Computed values

According to HSE, orthorhombic molybdenum diphosphide (Cmc2_1, orthorhombic) has an atomic volume of 14.4 Å3/atom.
At the GGA-PBEsol level, orthorhombic ruthenium diboride shows an atomic volume of 8.8 Å3/atom. When it is measured, the volume is 8.97 Å³/atom (diffraction).